| formula | space group | experiment | functional | atomic volume [Å³ per atom] |
|---|---|---|---|---|
| rock-salt SrSe | Fm-3m | volume = 30.23 Å³/atom (diffraction) | HSE | 30.9 |
| C15 TaV₂ | Fd3̄m | volume = 15.29 Å³/atom (diffraction) | optB88-vdW | 15.0 |
| wurtzite-derived ZnSiN₂ | - | - | RPBE | 10.8 |
| C15 PrPt₂ | - | volume = 19.09 Å³/atom (diffraction) | PET-OMat (a learned potential that was trained on PBE), at its own relaxed structure and not DFT's | 20.0 |